Calculations on an ultrathin sheet of ordered In0.5Ga0.5Se (space group R3m, #160) (2 ML) with PBE+D3 yield a theoretical minimum vertical band gap of 1.094 eV.

Calculations on ordered Mg0.5Zn0.5O(10-10) (space group R-3m, #166) (t_film = 4.3 Å) with PBEsol yield a theoretical minimum vertical band gap of 0.944 eV. As measured, Mg0.5Zn0.5O (alloy, P63mc) has a band gap of 4.5 eV (film).

Calculations on ZrSiO4 (space group F-43m) with HSE06@PBE yield a theoretical minimum vertical band gap of 6.480 eV.

Calculations on YScInN3(010) (space group Imm2, #44) (t_film = 7.0 Å) with PBEsol yield a theoretical minimum vertical band gap of 1.356 eV.

With PBE0@PBE, we obtain for NaYS2(11-20) (space group R-3m, #166) (t_film = 4.0 Å) a theoretical minimum vertical band gap of 4.903 eV.

With HSE06@PBE, we obtain for CsBrF(110) (space group I4/mmm, #139) (t_film = 9.1 Å) a theoretical minimum vertical band gap of 3.958 eV.

With HSE06@PBE, we obtain for the (010) surface of ZrO2 (space group Pca21) (15.2 Å film) a theoretical minimum vertical band gap of 5.276 eV. In the lab, bulk ZrO2 (monoclinic, P21/c) shows a smallest direct gap of 5.3 eV (electron energy loss spectroscopy).

With HSE06@PBE, we obtain for Hg3O2Cl2(001) (space group P21/c, #14) (t_film = 9.6 Å) (remark: doubtful: the cells may differ in a second way, such as a distortion that only some of them made, so their differences needn't come from the stated change) a theoretical minimum vertical band gap of 3.325 eV.

With r2SCAN, we obtain for an ultrathin sheet of B3P2N (space group Cmcm, #63) (2 ML) a theoretical minimum vertical band gap of 0.572 eV.

Calculations on the (110) surface of BN (space group F-43m) (12.7 Å film) with vdW-DF-cx yield a theoretical minimum vertical band gap of 3.040 eV. When BN (hexagonal (layered), P63/mmc) is measured, the smallest direct gap is 6.42 eV (film, 300 K, photocurrent excitation spectroscopy).

Calculations on ordered Ga0.8Al0.2P(100) (space group Imm2, #44) (t_film = 7.8 Å) with HSE06@PBE yield a theoretical minimum vertical band gap of 2.011 eV.

Calculations on the (100) surface of argutite (GeO2) (t_film = 6.6 Å) with HSE03 yield a theoretical minimum vertical band gap of 3.965 eV. As measured, bulk GeO2 (rutile, P42/mnm) has a band gap of 4.68 eV (10 K, optical absorption).

Calculations on a sheet of WMoSTe3 (space group C2/m) (2 layers) with HSE06 yield a theoretical minimum vertical band gap of 1.427 eV.

With SCAN, we obtain for HfO2 (space group Pca21) a theoretical minimum vertical band gap of 5.092 eV. As measured, HfO2 (monoclinic, P21/c) has a smallest direct gap of 5.61 eV (powder, 300 K, diffuse reflectance).

With HSE06, we obtain for an ultrathin sheet of PtS2 (space group P-3m1, #164) (thickness 1 layer) a theoretical minimum vertical band gap of 2.869 eV.

Calculations on the (010) surface of In2Al2PAs3 (space group Cm) (8.2 Å film) with PBE0@PBE yield a theoretical minimum vertical band gap of 2.760 eV.

Calculations on the (100) surface of LiBGeO4 (space group I-4) (11.3 Å film) with HSE06 yield a theoretical minimum vertical band gap of 5.399 eV.

With PBE+D3(BJ), we obtain for ZnSb2O6(001) (space group P42/mnm, #136) (t_film = 4.7 Å) a theoretical minimum vertical band gap of 1.310 eV. When bulk ZnSb2O6 (P42/mnm) is measured, the band gap is 3.31 eV (single crystal, 295 K, UV-vis absorption edge).

With r2SCAN+D3(BJ), we obtain for an ultrathin sheet of PbF4 (space group I4/mmm, #139) (3 ML) a theoretical minimum vertical band gap of 2.833 eV.

With HSE06, we obtain for an ultrathin sheet of ordered Hf0.75Ti0.25S2 (space group P-3m1, #164) (2 ML) a theoretical minimum vertical band gap of 1.440 eV.

Calculations on the (010) surface of In3AsSb2 (space group Imm2) (13.8 Å film) with PBE0+D3(BJ) yield a theoretical minimum vertical band gap of 1.381 eV.

Calculations on an ultrathin sheet of ZrSnS4 (space group P2/m, #10) (3 ML) with B3LYP yield a theoretical minimum vertical band gap of 2.066 eV.

Calculations on InAl2Sb3(11-20) (space group P3m1, #156) (t_film = 6.7 Å) with r2SCAN yield a theoretical minimum vertical band gap of 0.623 eV.

With PBE0@PBE, we obtain for InI (space group Cmcm, #63) a theoretical minimum vertical band gap of 2.280 eV.